First-principles data

[MACE-MPA-0 (machine-learned potential)] TiNiAl4 (F222, no. 22): volume = 15.0 Å³ per atom
[HSE06+D3(BJ)] Nb5O2 (I4/mmm, no. 139): volume = 13.3 Å³ per atom
[SevenNet-l3i5+D3(BJ) (machine-learned potential)] F (elemental fluorine) (Fmmm, no. 69), pressurized to 6 GPa: volume = 9.5 Å³ per atom
[GFN1-xTB (tight binding)] ZrTi2SnS8 (P2) (remark: doubtful: it relaxed to a cell whose proportions differ from the given one's by over 8%): volume = 17.9 Å³ per atom
[DFT (PBEsol)] YInN2 (C2/m, no. 12): volume = 13.5 Å³ per atom
[hybrid DFT (HSE06)] Pd2PtC2 (C2, no. 5): volume = 12.3 Å³ per atom
[PET-OMAD-S (machine-learned potential)] In5Al2N3P4 (R3m, no. 160): volume = 19.5 Å³ per atom
[DFT (PBEsol)] Fe3Cu (Cmcm, no. 63): volume = 11.2 Å³ per atom
[DFT (PBEsol)] La4Cu4As3P (Imm2), at 1.5 GPa: volume = 20.1 Å³ per atom
[SevenNet-l3i5 (machine-learned potential)] Ca2Ge4Se3S3 (P2/m, no. 10): volume = 23.3 Å³ per atom
[MACE-MPA-0+D3(BJ) (machine-learned potential)] γ-magnesium orthogermanate, pressurized to 2.5 GPa: volume = 10.1 Å³ per atom [lab value: Mg2GeO4 (Fd-3m) at ambient pressure: volume = 10.01 Å³/atom (diffraction)]
[SG4] Y2Ir6Al (C2/m, no. 12): volume = 17.1 Å³ per atom
[DFT (PBEsol)] Cd3MgS2Te2 (Pmm2, no. 25), biaxially strained by +0.8% in the (100) plane: volume = 29.0 Å³ per atom
[PET-OMat-S (machine-learned potential)] KErS2 (P63/mmc, no. 194): volume = 25.7 Å³ per atom [lab value: KErS2 (R-3m): volume = 25.17 Å³/atom (296 K, diffraction)]
[DFT (PBEsol)] YFeB (P4/nmm, no. 129), biaxially strained by +2% in the (001) plane: volume = 15.9 Å³ per atom
[N12] KBiF6 (potassium hexafluorobismuthate(V)) (R-3, no. 148): volume = 16.4 Å³ per atom [lab value: KBiF6 (P-4c2): volume = 17.33 Å³/atom (diffraction)]
[DFT (r2SCAN)] CaMg3La2Ir4 (C222, no. 21): volume = 21.6 Å³ per atom
[CHGNet 0.3.0 (machine-learned potential)] U2TlSe6 (Immm), +3.6% biaxial strain in the (001) plane (remark: doubtful: it relaxed to a cell whose proportions differ from the given one's by over 8%): volume = 28.0 Å³ per atom [lab value: unstrained U2TlSe6 (Immm): volume = 26.97 Å³/atom (100 K, diffraction)]
[r²SCAN+D3(BJ)] fcc elemental gallium: volume = 17.3 Å³ per atom [lab value: Ga (Cmcm): volume = 18.68 Å³/atom (257 K, diffraction)]
[vdW-DF3-opt1] BiSbP2Te6 (Cm), -3% biaxial strain in the (100) plane: volume = 28.9 Å³ per atom
[PET-OMat-S (machine-learned potential)] Y4BiSb3 (Cmmm, no. 65), pressurized to 1 GPa: volume = 29.8 Å³ per atom
[PET-OMAD-S (machine-learned potential)] NaCl (common salt): volume = 22.1 Å³ per atom [lab value: volume = 22.42 Å³/atom (295 K, diffraction)]
[DFT (r2SCAN)] RbNa2Au3BiP (R3m, no. 160): volume = 26.1 Å³ per atom
[rev-vdW-DF2] Al3B3N5Sb (Cm, no. 8), pressurized to 2.5 GPa: volume = 12.8 Å³ per atom
[SevenNet-l3i5 (machine-learned potential)] Ni3Sn4 (C2/m, no. 12), uniaxially strained by -1.2% along [100]: volume = 18.2 Å³ per atom [lab value: unstrained Ni3Sn4 (C2/m): volume = 17.86 Å³/atom (diffraction)]
[DFT (r2SCAN)] Na2YSbO4 (P2/m, no. 10): volume = 14.0 Å³ per atom
[vdW-DF-cx] CdAg3 (Pm-3m, no. 221): volume = 17.6 Å³ per atom
[DFT (PBEsol)] Ti2Co2Cu2GaAl (P-4m2): volume = 12.5 Å³ per atom
[DFT (r2SCAN)] YLu5Ru4Ni2 (I4/mmm, no. 139), pressurized to 1.5 GPa: volume = 18.0 Å³ per atom
[r²SCAN+D3(BJ)] C6H6N2O5 (P21/c, no. 14): volume = 9.7 Å³ per atom [lab value: volume = 10.14 Å³/atom (150 K, diffraction)]
[SCAN0] BeMn2Se2Te (P3m1, no. 156) (remark: not the ground state): volume = 24.8 Å³ per atom
[hybrid DFT (HSE06)] CsRbOsO4 (C2, no. 5): volume = 27.8 Å³ per atom